DFT results

## Nb4Mn6CoSi (space group P-3m1), (01-12) facet, NSP calculation
DFT-PBEsol results
WF: 4.3 eV

## AlGe5Bi2 (space group Pm)
r2SCAN+rVV10 results
volume: 26 Å^3/atom

## GaAlTeSe2 (space group Cc)
DFT-HSE06 results
theoretical band gap E_g: 1.8 eV

## cubic BaZrO3 (space group Pm-3m)
r2SCANh results
theoretical direct gap E_g^dir: 4.81 eV
density: 6.22 g/cc
energy above the convex hull of competing phases: -53 meV atom⁻¹
experiment: smallest direct gap 4.86 eV (cubic perovskite, UV-visible transmittance), density 6.26 g/cm³ (cubic, theoretical density)

## LiBa3RuNb4O15 (space group Pmc21), double counting: following, bands: pbesol, kelvin: 600
PBEsol+DMFT at 600 K results
magnetic-ion PDOS normalized to the total DOS at the poorer DMFT gap edge (0 when the gap is absent or determined by a wide band): 0.00 %

## BaSiN2 (space group Cmce)
DFT-HSE06 results
theoretical band gap E_g: 4.1 eV
experiment: optical gap 4.1 eV (roughly, at an unstated temperature)

## low-pressure magnesium boron nitride
DFT-HSE06 results
theoretical band gap E_g: 2.5 eV

## HfSnMoTe6 (space group C2/m)
r2SCAN+rVV10 results
formation energy per atom: -0.4 eV atom⁻¹

## La2Th2Pu (space group Immm)
r2SCAN+rVV10 results
magnetic moment: 0.0 μ_B/atom

## TcMn6Os (space group Amm2)
DFT-r2SCAN results
modulus of elasticity in shear: 63 GPa
Young's modulus: 162 GPa

## ZnSnSe2 (space group Pmn21)
r2SCAN+rVV10 results
density: 5.70 g/cc
energy above the convex hull of competing phases: 15 meV atom⁻¹
cohesive energy per atom: 3.28 eV atom⁻¹

## BaBe(BF4)F3 (space group P21)
DFT-r2SCAN results
density: 3.69 g/cc
energy above the convex hull of competing phases: 34 meV atom⁻¹
cohesive energy per atom: 5.42 eV atom⁻¹